When Sn2ZnNa6 in C2/m, no. 12 is calculated with PBE, the average volume per atom is 28.6 A^3/atom. In the lab, it shows a volume of 28.26 Å³/atom (293 K, diffraction).
When Mg3CTe in Pm-3m, no. 221 is calculated with LDA, the average volume per atom is 17.2 A^3/atom.
When In3TlSb4 in P3m1, no. 156 is calculated with PBEsol, the average volume per atom is 35.1 A^3/atom.
When ZnMg2O3 in P-3m1, no. 164 (+0.75% biaxial strain in the (0001) plane) is calculated with rigid-ion Morse (force field), the average volume per atom is 9.5 A^3/atom.
We ran rSCAN on IrMo in P-3m1, no. 164 and found that its average volume per atom is 15.1 A^3/atom. As measured, IrMo (Pmma) has a volume of 14.64 Å³/atom (diffraction).
We ran PBE on TlScS2 in P6_3/mmc, no. 194 (+1.2% biaxial strain in the (10-10) plane) and found that its average volume per atom is 23.9 A^3/atom.
When Hf2LaCsSe6 in P-6m2, no. 187 is calculated with PET-OMat-S (machine-learned potential), the average volume per atom is 28.0 A^3/atom.
When PdFeMg in Imma, no. 74 is calculated with PET-OMat-S (machine-learned potential), the average volume per atom is 15.9 A^3/atom.
We ran SevenNet-0 (machine-learned potential) on BiSn2Cu7Ag2 in P3m1, no. 156 and found that its average volume per atom is 16.3 A^3/atom.
We ran bond-order (force field) on Cd8Se3Te5 in Pm, no. 6 (-1.2% uniaxial strain along [010]) and found that its average volume per atom is 31.3 A^3/atom.
We ran Stillinger-Weber (force field) on ZnCdSSe in Pmm2, no. 25 (+2.25% biaxial strain in the (100) plane) and found that its average volume per atom is 24.4 A^3/atom.
When InCu in R-3m, no. 166 is calculated with LDA, the average volume per atom is 16.8 A^3/atom.
We ran PET-MAD-S 1.6 (machine-learned potential) on α-Al2O3 and found that its average volume per atom is 8.5 A^3/atom. When it is measured, the volume is 8.47 Å³/atom (300 K, diffraction).
When Al6Ni5Co in P2/m, no. 10 (-2.4% biaxial strain in the (001) plane) is calculated with PBE, the average volume per atom is 11.8 A^3/atom.
When CoMn in P-6m2, no. 187 is calculated with MEAM (force field), the average volume per atom is 11.5 A^3/atom.
We ran PBEsol on MoFeAl6 in C2/m (+2.4% biaxial strain in the (100) plane) and found that its average volume per atom is 14.6 A^3/atom.